Simulation summary

Within PBE, the MgGeO₃(0 0 1) surface (space group C2/m) (17.8 Å film) is found to have a computed smallest direct gap of 2.481 eV. Experiment gives bulk MgGeO3 (Pbca) an optical gap of 5.68 eV (polycrystal, 295 K, diffuse reflectance).

the NbN(1 1 0) surface (space group I4₁md) (7.1 Å film) was studied in HSE06@PBE, where its computed smallest direct gap equals 0.426 eV.

Within HSE06@PBE, ordered Cd₀.₅Zn₀.₅Se (space group Pmc2₁) is found to have a computed smallest direct gap of 1.711 eV. In the lab, Cd0.5Zn0.5Se (alloy, F-43m) shows a band gap of 2.1 eV (experimental value quoted from Adachi's 2009 compilation).

Within HSE06, a two-dimensional structure of Bi₂Te₃ (space group R3̄m) (2 layers) is found to have a computed smallest direct gap of 0.898 eV. Measurements on bulk Bi2Te3 (R-3m) find a smallest direct gap of 0.18 eV.

Within PBE0@PBE, BiSb (space group R3m) is found to have a computed smallest direct gap of 0.960 eV.

A two-dimensional structure of HfSSe (space group P3m1) (3 layers) was studied in LDA, where its computed smallest direct gap equals 1.459 eV.

the ordered In₀.₂Ga₀.₈P₀.₆As₀.₄(112̄0) surface (space group R3m) (4.0 Å film) was studied in PBE, where its computed smallest direct gap equals 1.895 eV.

The (10-10) surface of α-quartz SiO2 (space group P3121) (10.0 Å film) was studied in LAK, where its computed smallest direct gap equals 4.523 eV. In the lab, bulk SiO2 (P42/mnm) shows an optical gap of 8.75 eV (single crystal, 290 K, optical absorption threshold).

Within r²SCAN, the (110) surface of C (space group Fd-3m) (18.9 Å film, hydrogen-capped) is found to have a computed smallest direct gap of 2.368 eV. Experiment gives bulk C (diamond, Fd-3m) a smallest direct gap of 7.3 eV (298 K).

Within HSE03, a sheet of Zr3TiSe8 (space group Pmm2) (2 layers) (remark: doubtful: differences from other cells or methods may come from unequal k-meshes, smearings or other settings) is found to have a computed smallest direct gap of 1.126 eV.

Within PBE+D3(BJ), CdI₂ (space group R3m) is found to have a computed smallest direct gap of 2.371 eV. When CdI2 (P63mc) is measured, the smallest direct gap is 3.8 eV (at an unstated temperature, by optical reflectivity, on a single crystal).

A sheet of H2P2ZrO6 (space group P-3m1) (1 layer) was studied in HSE06@PBE, where its computed smallest direct gap equals 6.421 eV.

Within HSE06@PBE, the ordered Ge₀.₅Si₀.₅C(112̄0) surface (space group R3m) (9.5 Å film, hydrogen-capped) is found to have a computed smallest direct gap of 3.065 eV.

Within HSE06@PBE, the (100) surface of Ga2S2Se (space group Imm2) (7.5 Å film) is found to have a computed smallest direct gap of 3.307 eV.

Within HSE06, a thin (101)-oriented layer of MgLiN (about 12 Å thick, with Ag for the outermost Li) is found to have a computed smallest direct gap of 0.997 eV.

Within HSE06@PBE, the InF₃(112̄0) surface (space group R3̄c) (13.5 Å film) is found to have a computed smallest direct gap of 5.154 eV. Experiment gives bulk InF3 (R-3c) a band gap of 8.2 eV.

Within HSE06@PBE, the (010) surface of monoclinic Ga2S3 (space group Cc) (12.8 Å film) is found to have a computed smallest direct gap of 2.774 eV. Experimentally, bulk Ga2S3 (Cc) has a band gap of 3.2 eV.

the WZ InP(101̄0) surface (14.2 Å film) was studied in r²SCAN, where its computed smallest direct gap equals 1.287 eV. Experiment gives InP (P63mc) a band gap of 1.42 eV (nanostructure, 300 K, photoluminescence).

A two-dimensional structure of HgCd₂Cl₆ (space group C2/m) (1 layer) was studied in PBE+D3(BJ), where its computed smallest direct gap equals 2.893 eV.

Within LDA, a two-dimensional structure of ordered Sn₀.₅Ge₀.₅Se (space group Pmc2₁) (3 layers) is found to have a computed smallest direct gap of 0.631 eV.

Within PBE0, ordered In₀.₇₅Ga₀.₂₅N (space group R3m) is found to have a computed smallest direct gap of 1.437 eV.

SnSiO4 (space group P21/c) was studied in PBEsol, where its computed smallest direct gap equals 2.067 eV.

the VTaO₅(0 1 0) surface (space group P2₁/m) (5.6 Å film) was studied in HSE06, where its computed smallest direct gap equals 3.672 eV.

BiSbTe3 (space group C2/m) was studied in GLLB-SC, where its computed smallest direct gap equals 0.594 eV.

Within HSE06@PBE, the α-GaLiO₂(112̄0) surface (space group R3̄m) (8.7 Å film) is found to have a computed smallest direct gap of 4.290 eV. Experiment gives bulk GaLiO2 (Pna21) a band gap of 5.6 eV (powder, optical band gap).

A two-dimensional structure of BiYTe₃ (space group R3m) (2 layers) was studied in HSE06@PBE, where its computed smallest direct gap equals 0.863 eV.

the B₃Al₂As₅(1 0 0) surface (space group C2) (12.4 Å film) was studied in HSE06@PBE, where its computed smallest direct gap equals 1.467 eV.

Within GLLB-SC, the GaN(101̄0) surface (8.4 Å film) is found to have a computed smallest direct gap of 2.971 eV. As measured, bulk GaN (wurtzite, P63mc) has a band gap of 3.5 eV.

Within PBE, the Si(0 0 1) surface (12.3 Å film, hydrogen-capped) is found to have a computed smallest direct gap of 1.123 eV. Experimentally, bulk Si (Fd-3m) has a smallest direct gap of 3.45 eV (low temperature).

Within HSE03, a two-dimensional structure of ordered In₀.₅Ga₀.₅Se (space group P3̄m1) (2 layers) is found to have a computed smallest direct gap of 1.822 eV.

rhombohedral InSe was studied in LDA (VWN) (remark: doubtful: the gap is so narrow that the bands may be crossed or inverted), where its computed smallest direct gap equals 0.100 eV. Experiment gives it a smallest direct gap of 1.35 eV (rhombohedral).

Within PBE+D3(BJ), BiSb₃Se₃Te₃ (space group Cm) (remark: doubtful: the gap is so narrow that the bands may be crossed or inverted) is found to have a computed smallest direct gap of 0.100 eV.